Computed values

According to Boltzmann equation in r²SCAN, CuNb3O8 [P21/c] has an off-diagonal fraction κOD/κL at 300 K (BTE, r2SCAN) of 37.29 %, a highest-to-lowest directional ratio of lattice thermal conductivity κl at 300 K obtained by solving the BTE with r2SCAN force constants of 1.64, a κ_lat along the lowest-conductivity axis (T = 300 K, BTE, r²SCAN) of 1.49 W/(m K), a mean relative phonon linewidth at 300 K (BTE, r2SCAN) of 4.02 % and an avg. lattice thermal conductivity (LTC) at 300 K with the r2SCAN meta-GGA of 2 W/(m K). According to r2SCAN meta-GGA, LaAuAl3 [I4mm] has an E_f of -0.72 eV atom⁻¹. At the r2SCAN meta-GGA level, the (100) surface of Ag3Sn2Si3P6 [I-43m] (remark: may be polar) shows a surface formation energy of 0.94 J/m². At the HSE06 hybrid DFT level, Li4FeH6 [R-3c] shows a calculated smallest direct band-gap energy Eg,dir of 3.89 eV. According to r²SCAN+rVV10, Li2Sc2O [Fd-3m] has a density ρ of 1.91 g/cm3, an E_hull (compound itself excluded from the hull) of 205 meV per atom, a crystal binding energy relative to isolated atoms of 4.02 eV atom⁻¹ and a DOS at the Fermi level of 0.84 per eV per atom. According to DD-RSH-CAM with spin-orbit coupling, Cu2Al2Te3Se [C2] has a calculated minimum direct energy gap less the fundamental gap with the dielectric-dependent range-separated hybrid DD-RSH-CAM of 0.00 eV. According to r²SCAN+rVV10, MgIn4N5 [I-4] has a density ρ of 6.13 g/cm3, an E_hull (compound itself excluded from the hull) of 157 meV per atom, a crystal binding energy relative to isolated atoms of 3.76 eV atom⁻¹ and a DOS at the Fermi level of 0.43 per eV per atom. At the the Bethe-Salpeter equation for an X-ray absorption spectrum (on r²SCAN's bands) level, Zn(NO2)F3 [P63/m] shows a Bethe–Salpeter N 1s photoabsorption cross section at the lowest-energy peak of 15.52 Mb. At the r2SCAN meta-GGA level, La3Ni2N3 [I4/mmm] shows a density ρ of 7.09 g/cm3, an E_hull (compound itself excluded from the hull) of 52 meV per atom, a crystal binding energy relative to isolated atoms of 5.55 eV atom⁻¹ and a DOS at the Fermi level of 0.39 per eV per atom. According to r2SCAN meta-GGA, a (100)-oriented CdZn2O3 surface [Imm2] has a surface formation energy of 1.00 J/m². At the G0W0@PBEsol level, Al5Si3 [Pmma] (start: PBEsol) shows a PBEsol+G0W0 quasiparticle lifetime of electrons 2 eV above the Fermi level of 13.7 fs, an electron IMFP at 2 eV from PBEsol-based G0W0 of 8.2 nm, a G0W0/PBEsol hot-hole lifetime at 2 eV of 14.1 fs, an inelastic mean free path λh for holes at 2 eV from one-shot GW with a PBEsol starting point of 8.7 nm and an electron IMFP at 5 eV from PBEsol-based G0W0 of 2.2 nm. According to r2SCAN meta-GGA, Sr2CaAlO4F [Fmmm] has a κL along the highest-κ direction at 300 K (r2SCAN, BTE) of 2.42 W/(m K). According to r2SCAN meta-GGA, Li3NbO4 (trilithium niobate) [I-43m] has a G of 65 GPa and a Young's modulus of 161 GPa. At the r²SCAN+rVV10 level, the (101) surface of Nd2O2(SO4) [C2/c] shows a surface formation energy of 0.97 J/m². At the r²SCAN+U level, V3O7 (trivanadium heptaoxide) [C2/c] (remark: the magnetic order is undecided) shows a magnetic moment of 0.10 μB per atom. According to HSE06 hybrid DFT, ZnSeO3 (zinc selenite) [Pnma] has a calculated smallest direct band-gap energy Eg,dir of 5.38 eV and a bandgap calculated with spin–orbit coupling (SOC) of 5.18 eV. At the r2SCAN meta-GGA level, LaMgPd2 [Fm-3m] shows a volume per atom of 21.2 Å3/atom. According to r²SCAN+rVV10, TlNbSe3 [Cmc21] has an E_f of -0.72 eV atom⁻¹. According to r2SCAN meta-GGA, Zn2CrSe3 [Imm2] has a maximum magnetic moment on an individual atom of 3.48 μ_B, a magnetic polarization J of 0.33 T, a magnitude of the spin polarization at the Fermi level of 100 % and a min(E_non-FM) − EFM of 17 meV per magnetic atom. According to strained cells' stresses (r²SCAN+rVV10), TlInSeS [R3m] (temperature: 300, bands: hse06, carriers: electrons, doping: 19) has a longitudinal elastic modulus (AMSET input) of 86 GPa. At the Boltzmann equation in r²SCAN+rVV10 level, AgGa3Te5 [R3] (temperature: 300) shows a mean fractional phonon linewidth ⟨Γ/ω⟩ at T = 300 K from vdW-corrected r²SCAN of 20.4 %. According to r2SCAN meta-GGA, β-YPS [C2/m] (temperature: 300) has a κL along the highest-κ direction at 300 K (r2SCAN, BTE) of 10.63 W/(m K), a lattice contribution to the thermal conductivity at 300 K (directional average, single isotope per element, r2SCAN + BTE) of 8.46 W/(m K), a four-phonon contribution to the total scattering rate of heat-carrying phonons at 300 K (BTE, r2SCAN) of 14.3 %, a r2SCAN BTE mean free path Λ50 at 50% thermal conductivity accumulation at 300 K of 39.7 nm, an a-axis lattice thermal conductivity at 300 K (r2SCAN, phonon BTE) of 10.62 W/(m K) and a component of the lattice thermal conductivity tensor along b at 300 K (DFT-r2SCAN, BTE) of 6.35 W/(m K). Measurements on it find a thermal conductivity of 5.4 W/(m K) (295 K). According to r2SCAN meta-GGA, Li3Zr3TiNi4In3Pb [R3m] (temperature: 300) has a κL along the highest-κ direction at 300 K (r2SCAN, BTE) of 4.65 W/(m K), a lattice contribution to the thermal conductivity at 300 K (directional average, single isotope per element, r2SCAN + BTE) of 4.73 W/(m K), a four-phonon contribution to the total scattering rate of heat-carrying phonons at 300 K (BTE, r2SCAN) of 4.1 %, a r2SCAN BTE mean free path Λ50 at 50% thermal conductivity accumulation at 300 K of 43.7 nm, an a-axis lattice thermal conductivity at 300 K (r2SCAN, phonon BTE) of 4.65 W/(m K) and a component of the lattice thermal conductivity tensor along b at 300 K (DFT-r2SCAN, BTE) of 4.65 W/(m K). According to DFT (PBEsol), NaPt3P [P4/nmm] has a density ρ of 12.69 g/cm3, an E_hull (compound itself excluded from the hull) of 38 meV per atom and a DOS at the Fermi level of 0.18 per eV per atom. According to HSE06 hybrid DFT, half-Heusler LiInSi has a calculated smallest direct band-gap energy Eg,dir of 1.26 eV. At the r2SCAN meta-GGA level, ZnSnP2O7 [P-1] shows an a-axis lattice thermal conductivity at 300 K (r2SCAN, phonon BTE) of 1.27 W/(m K), a component of the lattice thermal conductivity tensor along b at 300 K (DFT-r2SCAN, BTE) of 1.97 W/(m K), a lattice thermal conductivity along the c axis at 300 K (BTE, r2SCAN) of 1.17 W/(m K), a r2SCAN BTE mean free path Λ50 at 50% thermal conductivity accumulation at 300 K of 9.8 nm, a lattice contribution to the thermal conductivity at 300 K (directional average, single isotope per element, r2SCAN + BTE) of 1.49 W/(m K) and a four-phonon contribution to the total scattering rate of heat-carrying phonons at 300 K (BTE, r2SCAN) of 25.9 %. According to r²SCAN+rVV10, InPb2Bi [P4/mmm] has a magnetic moment of 0.00 μB per atom. At the HSE06 hybrid DFT level, Al2TiO5 [P-1] shows a calculated electronic band gap of 4.80 eV. According to r2SCAN meta-GGA, CsNdCuTe3 [Cmcm] has a spectral width of the transparent region above the lowest plasmon frequency of 0.00 eV, a width of the energy window where the principal components of Re ε differ in sign of 0.61 eV, a CIELAB chroma of 12, a CIELAB L* of 52, a CIELAB red–green component of -1 and a b* (yellowness/blueness) of -12. At the DFT (PBEsol) level, the (110) surface of Ta8MoGa2Sn [Cccm] shows a surface formation energy of 2.35 J/m². At the r2SCAN meta-GGA level, a (0001)-oriented CaLaSiI3 surface [P-3m1] shows a surface formation energy of 0.02 J/m². At the r2SCAN meta-GGA level, RbTlZn3O4 [C2] shows a density ρ of 6.50 g/cm3 and an E_hull (compound itself excluded from the hull) of 52 meV per atom.